According to DFT (PBEsol), Sc<sub>4</sub>ZrTi<sub>3</sub>In<sub>4</sub> (C2/m) has a volume per atom of 20.6 Å³/atom. According to r2SCAN+rVV10, MnS2 (R-3m) has a volume per atom of 20.1 Å³/atom. As measured, MnS2 (Pa-3) has a volume of 18.76 Å³/atom (diffraction). At the r2SCAN meta-GGA level, Sc<sub>2</sub>InAlN<sub>4</sub> (Pm) (+1.5% equibiaxial strain in (010)) shows a volume per atom of 13.8 Å³/atom. At the r2SCAN meta-GGA level, Pb<sub>5</sub>Se<sub>4</sub>Te (R-3m) (at 6 GPa) shows a lowest zone-center optical phonon frequency (negative if imaginary) of 38.63 cm^-1. According to r2SCAN meta-GGA, BeCdZn<sub>2</sub>S<sub>4</sub> (R3m) (+3% equibiaxial strain in (0001), other strain components zero) (remark: without LO-TO splitting) has a highest phonon wavenumber at q = 0 (without LO–TO splitting) of 585 cm^-1. At the r2SCAN meta-GGA level, Al7P3Bi2Sb2 (R3m) shows a calculated E<sub>gap</sub> of 0.19 eV. At the r2SCAN meta-GGA level, In<sub>3</sub>Al<sub>2</sub>Sb<sub>2</sub>As<sub>3</sub> (R3m) shows a D<sub>calc</sub> of 4.999 g/cm^3, a mean nearest-neighbor separation of 2.597 Å, an a-axis lattice constant of 4.331 Å, a cell parameter along the c axis of 53.16 Å and an average Sb-site bond length (4 nearest neighbors) of 2.713 Å. At the r2SCAN meta-GGA level, MgHg<sub>2</sub>Zn<sub>3</sub>S<sub>6</sub> (P3m1) shows a volume per atom of 22.1 Å³/atom.